{"compound": "tetragonal Pt2NiZn intermetallic", "space_group": "#139", "system": "NM calculation", "method": "HSE06", "calculated E_gap [eV]": 0.00}
{"compound": "cubic lutetium niobium oxide Lu2Nb2O7", "space_group": "#227", "method": "HSE06", "calculated E_gap [eV]": 0.00}
{"compound": "cubic Mo3Zn intermetallic", "space_group": "#223", "method": "HSE06", "calculated E_gap [eV]": 0.00}
{"compound": "PbSn2HgSe4", "space_group": "Imma", "system": "Imma order with 46% unlike pairs", "method": "HSE06", "calculated E_gap [eV]": 0.00}
{"compound": "orthorhombic CH3Cl", "space_group": "#36", "system": "at a pressure of 6 GPa", "method": "r2SCAN0", "calculated E_gap [eV]": 8.14}
{"compound": "COS", "space_group": "R3m", "system": "at 1 GPa", "method": "GW (G₀W₀@r2SCAN)", "calculated E_gap [eV]": 8.44}
{"compound": "tetragonal potassium aluminum telluride KAlTe2", "space_group": "#84", "system": "+3% (001) biaxial strain", "method": "HSE06", "calculated E_gap [eV]": 2.82}
{"compound": "cubic RbCdF3", "space_group": "Pm-3m", "method": "GW (G₀W₀@r2SCAN)", "calculated E_gap [eV]": 6.43}
{"compound": "NiSbO2", "space_group": "C2221", "system": "no spin", "method": "v2-sregTM", "calculated E_gap [eV]": 0.00}
{"compound": "Mo4CuGeC2", "space_group": "P-6m2", "system": "on the lattice of Mo4AuGeC2", "method": "HSE12s", "calculated E_gap [eV]": 0.00}
{"compound": "trigonal strontium manganese telluride SrMn2Te3", "space_group": "#164", "method": "HSE06", "remark": "not the ground state", "calculated E_gap [eV]": 1.13}
{"compound": "trigonal TaSn3S5Te3", "space_group": "#156", "method": "r2SCAN+D3(BJ)", "calculated E_gap [eV]": 0.00}
{"compound": "rhombohedral Ga2Al2As3Sb", "space_group": "#160", "method": "MS-B86bl", "remark": "doubtful: the gap is so narrow that the bands may be crossed or inverted", "calculated E_gap [eV]": 0.13}
{"compound": "orthorhombic indium(III) telluride", "space_group": "#36", "system": "+1% (001) biaxial strain", "method": "HSE06+D3", "calculated E_gap [eV]": 0.80, "experiment": "unstrained In2Te3 (F-43m): band gap 1.0 eV (298 K)"}
{"compound": "orthorhombic Cu4AlGa intermetallic", "space_group": "#47", "method": "HSEsol", "calculated E_gap [eV]": 0.00}
{"compound": "LaNiSi", "space_group": "I41md", "system": "on the lattice of SmNiSi", "method": "r2SCAN", "calculated E_gap [eV]": 0.00, "experiment": "unstrained LaNiSi (I41md): band gap 0 eV (a metal, no gap)"}
{"compound": "rhombohedral palladium gallium tin germanide Pd8Ga6SnGe", "space_group": "#146", "system": "+1% (0001) biaxial strain", "method": "BEEF-vdW", "calculated E_gap [eV]": 0.00}
{"compound": "4H-germanium", "system": "applied [11-20]–[1-100] shear of +1.5%", "method": "r2SCANh", "calculated E_gap [eV]": 0.63}
{"compound": "rhombohedral silver hafnium fluoride Ag3HfF7", "space_group": "#160", "method": "r2SCANh", "calculated E_gap [eV]": 2.76}
{"compound": "perovskite strontium stannate", "space_group": "#62", "system": "applied [001]–[010] shear of +3.6%", "method": "HSE06", "calculated E_gap [eV]": 3.57, "experiment": "unstrained SrSnO3 (Pnma): band gap 4.1 eV"}
{"compound": "rhombohedral Hg7Se6Te", "space_group": "#160", "system": "at a pressure of 1 GPa", "method": "LDA", "calculated E_gap [eV]": 0.00}
{"compound": "rhombohedral Zr2Ti2CN3", "space_group": "#160", "method": "PBEsol+DMFT", "calculated E_gap [eV]": 0.00}
{"compound": "rhombohedral cadmium mercury selenide CdHgSe2", "space_group": "#160", "method": "optPBE-vdW", "calculated E_gap [eV]": 0.00}
{"compound": "CuCd2ScTe4", "space_group": "C2", "method": "HSE06", "calculated E_gap [eV]": 2.28}
{"compound": "triclinic Cu2HgSiS2TeSe", "space_group": "#1", "system": "-1.5% (001) biaxial strain", "method": "HSE06", "calculated E_gap [eV]": 1.29}
{"compound": "cubic BaFeO3", "space_group": "Pm-3m", "system": "+1.2% uniaxial strain along [001]", "method": "r2SCAN", "calculated E_gap [eV]": 0.00}
{"compound": "Nb3CrC2N2", "space_group": "P3m1", "system": "spins ferromagnetic", "method": "PBEsol", "calculated E_gap [eV]": 0.00}
{"compound": "trigonal niobium carbide Nb6C", "space_group": "#162", "method": "HSEsol", "calculated E_gap [eV]": 0.00}
{"compound": "MgCd4S4Te", "space_group": "R3m", "method": "PBEsol", "calculated E_gap [eV]": 0.00}
{"compound": "triclinic C10H6Cl2N2S2", "space_group": "#2", "method": "optB88-vdW", "calculated E_gap [eV]": 2.35}
{"compound": "NbW2S5Te", "space_group": "Cm", "system": "-0.5% biaxial strain in the (010) plane", "method": "vdW-DF", "calculated E_gap [eV]": 0.00}
{"compound": "trigonal GaBN2", "space_group": "#156", "method": "HSEsol", "calculated E_gap [eV]": 4.73}